Computed values

When ordered LiIn0.75Al0.25Si (P-43m, cubic) is calculated with r2SCAN+rVV10, the atomic volume is 19.2 Å³ per atom. When Pb3WN4 (I-43m, cubic) is calculated with r2SCAN, the volumetric mass density is 10.23 g/cc, the formation energy ΔEcp relative to the most competing phases is 433 meV atom⁻¹ and the atomization energy per atom is 4.19 eV atom⁻¹. When Mg2CdSb2 (P42/nmc) is calculated with r2SCAN+rVV10, the net magnetic moment μ is 0.00 Bohr magnetons per atom. When BaPbHf2(BO3)4 (P-1, triclinic) is calculated with r2SCAN, the lattice thermal conductivity κa at 300 K from r2SCAN BTE calculations is 1.77 W/mK, the phonon thermal conductivity along b at 300 K from r²SCAN Boltzmann transport calculations is 1.49 W/mK, the lattice thermal conductivity κL in the c direction at 300 K from the phonon BTE with the r2SCAN functional is 1.05 W/mK, the Λ50 at 300 K (phonon BTE, r2SCAN) is 2.4 nm, the directionally averaged lattice thermal conductivity κl at 300 K for a monoisotopic composition (Peierls–Boltzmann equation, r2SCAN) is 1.41 W/mK and the four-phonon scattering fraction for heat-carrying modes at 300 K from the Boltzmann transport equation with r2SCAN is 17.9 %. We ran r2SCAN+U on MgMnO3 (Pnma, orthorhombic) and found that its maximum atomic magnetic moment μ_max is 2.55 Bohr magnetons, its saturation magnetization is 0.00 T and its energy advantage of parallel spin alignment over the best alternative arrangement is -6 meV per magnetic atom. Measurements on MgMnO3 (R-3) find an ordered moment of 2.527 μB (for Mn, 3 K, powder neutron diffraction). When the Au3SbS3 (13-41) surface (R3c, rhombohedral) is calculated with r2SCAN (remark: may be polar), the E_surf is 0.41 J/m². We ran r2SCAN+rVV10 on Ag4Sn (I4/m) and found that its plasma frequency for light polarized along a is 6.76 eV, its b-axis plasma frequency is 6.76 eV, its unscreened plasma frequency along c is 6.68 eV and its maximum plasma frequency over all directions is 6.76 eV. We ran r2SCAN on SiO2 (R32, rhombohedral) (temperature: 600) and found that its lattice thermal conductivity κL in the c direction at 600 K from the phonon BTE with the r2SCAN functional is 3.89 W/mK.